Simulation summary

MACE-MPA-0 (machine-learned potential) run on AgCu2Ga (P4/mmm) (remark: doubtful: it relaxed to a cell whose proportions differ from the given one's by over 8%) finished: E_form = 0.0 eV atom⁻¹
rev-vdW-DF2 run on Mo3ReS8 (Pmm2) (remark: doubtful: it includes the strain energy of another functional's geometry) finished: E_form = -0.9 eV atom⁻¹
PBEsol run on HfSnS4 (P-4m2) finished: E_form = -0.8 eV atom⁻¹
PBE+D3(BJ) run on NbReSe2Te2 (P3m1) finished: E_form = -0.3 eV atom⁻¹
r²SCAN run on CaSrSn2O6 (Fm-3m) finished: E_form = -2.4 eV atom⁻¹
LDA run on CeHf (R-3m) (remark: doubtful: it includes the strain energy of another functional's geometry) finished: E_form = 0.2 eV atom⁻¹
PBEsol run on L12 CoNi3 (Pm-3m) finished: E_form = 0.0 eV atom⁻¹
r²SCAN+rVV10 run on Ca2BiTaO6 (Pmm2) finished: E_form = -2.6 eV atom⁻¹
PET-OMAD-S (machine-learned potential) run on Ru2Nb3N5 (R-3m) finished: E_form = -0.6 eV atom⁻¹
PBEsol run on Cd2ZnSe3 (I-4m2) finished: E_form = -0.6 eV atom⁻¹
PBEsol run on LiNO3 (R-3c) finished: E_form = -1.1 eV atom⁻¹; vs experiment: formation enthalpy -482.9 kJ/mol (298.15 K, National Bureau of Standards evaluation of thermochemical measurements)
PBE run on TaNbSb2 (Imm2) (remark: doubtful: it includes the strain energy of another functional's geometry) finished: E_form = -0.1 eV atom⁻¹
PBE run on Y2MnCoPb2 (P-4m2) (remark: doubtful: it includes the strain energy of another functional's geometry) finished: E_form = -0.1 eV atom⁻¹
PBEsol run on PbTaCSn (P3m1) finished: E_form = 0.5 eV atom⁻¹
PBE run on TiNbSi4 (F222) (remark: doubtful: it includes the strain energy of another functional's geometry) finished: E_form = -0.6 eV atom⁻¹
SevenNet-l3i5 (machine-learned potential) run on Heusler Ni2MgSn finished: E_form = -0.3 eV atom⁻¹